DFT results

Formula; Symmetry; Case; experiment; Theory; Remark; Result
rhombohedral La2ZnPtO6; R-3; neutral La vacancy, simulation box of 30 atoms; -; HSE06; -; maximum local spin moment 0.610 μ_B
trigonal Rb2LiTiCl6; P-3m1; (10-10) surface plane, t_film = 6.0 Å; -; HSE06; -; maximum local spin moment 0.863 μ_B
monoclinic CaVO2; C2/m; -; -; SCAN+rVV10; -; maximum local spin moment 2.447 μ_B
triclinic Cu3As2O8; P-1; As-site Mo, substitution level 1/4; -; r2SCAN; not the ground state; maximum local spin moment 0.661 μ_B
monoclinic Li4NbFe3O12; P2; -; -; r2SCAN+rVV10; not the ground state; maximum local spin moment 2.355 μ_B
rhombohedral Ba3NiO4; R-3c; -; -; optB88-vdW; -; maximum local spin moment 1.248 μ_B
tetragonal NiBi2O6; P4_2/mnm; -; -; PBEsol; doubtful; maximum local spin moment 0.818 μ_B
orthorhombic Fe4OF7; Imm2; -; -; TM; doubtful: the moment doesn't fit the electron count, so bands are partly filled on this k-mesh; maximum local spin moment 3.745 μ_B
rhombohedral NaCrSe2; R3m; (11-20) surface plane, t_film = 9.3 Å; -; HSE03; -; maximum local spin moment 3.249 μ_B
monoclinic BaCuCrTe3; P2_1/m; (0 1 0) surface plane, t_film = 6.3 Å; -; r2SCAN; -; maximum local spin moment 3.595 μ_B
orthorhombic copper metagermanate; -; 2D slab, 1 ML; -; HSE06+D3(BJ); not the ground state; maximum local spin moment 0.754 μ_B
rhombohedral Ca3MnNiO6; R-3c; -; ordered moment = 2.2 μB (for Mn, neutron powder diffraction); EV93; not the ground state; maximum local spin moment 2.693 μ_B
MnO2; I4/m; -; MnO2 (P42/mnm): ordered moment = 2.34 μB (for Mn); PBEsol; not the ground state; maximum local spin moment 2.550 μ_B
NiMoO4; Cmcm; (110) surface, 9.4 Å film; -; HSE06; -; maximum local spin moment 1.755 μ_B
tetragonal Pr2NBi; P4/nmm; (1 0 0) surface plane, t_film = 4.6 Å; -; PBEsol; doubtful: the result may have an error that comes from the set-up or the analysis; maximum local spin moment 1.853 μ_B
orthorhombic Cs2RbMnO4; Imm2; (1 0 0) surface plane, t_film = 12.5 Å; -; r2SCAN; -; maximum local spin moment 1.555 μ_B
RuInI6; C2; sheet, 2 layers; -; BEEF-vdW; -; maximum local spin moment 0.670 μ_B
trigonal Ba3NiGe2O8; P-3m1; -; -; vdW-DF-C09; -; maximum local spin moment 1.573 μ_B
monoclinic FeB2O4; C2/c; -; -; AK13; not the ground state; maximum local spin moment 3.702 μ_B
trigonal TlGeVCl6; P312; -; -; r2SCAN; -; maximum local spin moment 1.872 μ_B
hexagonal MnCu4In; P6_3mc; (10-10) surface plane, t_film = 4.2 Å; -; HSE12; doubtful: the result may have an error that comes from the set-up or the analysis; maximum local spin moment 4.527 μ_B
monoclinic In2MnZr2S6; C2/m; (0 1 0) surface plane, t_film = 5.4 Å; -; AM05; not the ground state; maximum local spin moment 3.782 μ_B
trigonal KLiRhF6; P312; -; -; r2SCAN+D3(BJ); -; maximum local spin moment 0.657 μ_B
PdNiF6; R-3; -; -; PBEsol+SOC; -; "maximum local spin moment 1.561 μ_B; magnitude of the largest atomic orbital magnetic moment 0.122 μ_B"
orthorhombic GdSeO3Cl; Pnma; (0 1 0) surface plane, t_film = 7.0 Å; -; HISS; -; maximum local spin moment 6.917 μ_B
ilmenite NiTiO3; R-3; -; ordered moment = 2.3 μB (for Ni, neutron diffraction); HISS; not the ground state; maximum local spin moment 1.768 μ_B
orthorhombic CaV2O5; Pmmn; -; -; TASK; not the ground state; maximum local spin moment 1.106 μ_B
Rb2LiCrBr6; P-3m1; -; -; vdW-DF-cx; -; maximum local spin moment 2.911 μ_B
Mg2CrMn3S8; R-3m; -; -; HISS; -; maximum local spin moment 2.955 μ_B
tetragonal UAsS; P4/nmm; (1 0 0) surface plane, t_film = 9.5 Å; -; HISS; -; maximum local spin moment 2.469 μ_B
Cs2RbFeF6; Fm-3m; -; -; LDA; -; maximum local spin moment 4.277 μ_B
α-titanous chloride; R-3; 2D slab, number of layers: 2; -; r2SCAN+rVV10; -; maximum local spin moment 0.896 μ_B